{"formula": "Cu2ZnSnSe4", "sg": "I-42m", "xc": "r2SCAN+D4", "lattice parameter a [Å]": 5.666, "lattice parameter c [Å]": 11.372, "experimental value": "a = 5.688, c = 11.401 Å (powder XRD)"}
{"formula": "alpha-LFP", "xc": "AM05", "lattice parameter a [Å]": 10.259, "unit-cell parameter b [Å]": 5.980, "lattice parameter c [Å]": 4.701, "experimental value": "a = 10.332, b = 6.01, c = 4.692 Å (diffraction, on the paper's own axes)"}
{"formula": "Ba2 Hg1 S5", "sg": "Pnma", "xc": "GGA-PBEsol", "lattice parameter a [Å]": 12.062, "unit-cell parameter b [Å]": 8.554, "lattice parameter c [Å]": 8.289, "experimental value": "a = 12.19, b = 8.677, c = 8.371 Å (293 K, diffraction, on the paper's own axes)"}
{"formula": "1T-platinum disulfide", "xc": "MS2", "lattice parameter a [Å]": 3.530, "lattice parameter c [Å]": 5.921, "experimental value": "a = 3.544, c = 5.029 Å (CdI2 type)"}
{"formula": "Al2 Co3 O12 Si3", "sg": "Ia-3d", "xc": "B3LYP", "lattice parameter a [Å]": 11.542, "experimental value": "a = 11.46 Å (diffraction)"}
{"formula": "zinc tin antimonide", "sg": "I-42d", "xc": "PBE+D3", "lattice parameter a [Å]": 6.290, "lattice parameter c [Å]": 12.648, "experimental value": "a = 6.273, c = 12.546 Å (chalcopyrite, 298 K)"}
{"formula": "beta-RuP4", "sg": "P-1", "xc": "optB88-vdW", "lattice parameter a [Å]": 4.768, "unit-cell parameter b [Å]": 7.220, "lattice parameter c [Å]": 7.608, "lattice angle α [degrees]": 111.05, "beta [degrees]": 90.38, "unit-cell parameter γ [degrees]": 100.54, "experimental value": "a = 4.713 Å (diffraction, on the paper's own axes)"}
{"formula": "Cs1 Gd1 Te3 Zn1", "sg": "Cmcm", "xc": "GGA-PBEsol", "lattice parameter a [Å]": 4.369, "lattice parameter c [Å]": 11.587, "experimental value": "a = 4.416, b = 16.715, c = 11.699 Å (153 K, diffraction, on the paper's own axes)"}
{"formula": "Na1 O6 Sc1 Se2", "sg": "Pnma", "xc": "GGA-PBEsol", "lattice parameter a [Å]": 12.696, "unit-cell parameter b [Å]": 5.503, "lattice parameter c [Å]": 8.160, "experimental value": "a = 12.807, b = 5.465, c = 8.141 Å (298 K, diffraction, on the paper's own axes)"}
{"formula": "erlichmanite (osmium disulfide)", "xc": "B3LYP", "lattice parameter a [Å]": 5.705, "experimental value": "a = 5.62 Å"}
{"formula": "kagome metal CsTi3Bi5", "xc": "HSEsol", "lattice parameter a [Å]": 5.701, "lattice parameter c [Å]": 9.602}
{"formula": "ilmenite iron(II) titanate", "xc": "LAK", "lattice parameter a [Å]": 5.134, "lattice parameter c [Å]": 13.846, "experimental value": "a = 5.093, c = 14.055 Å (ilmenite)"}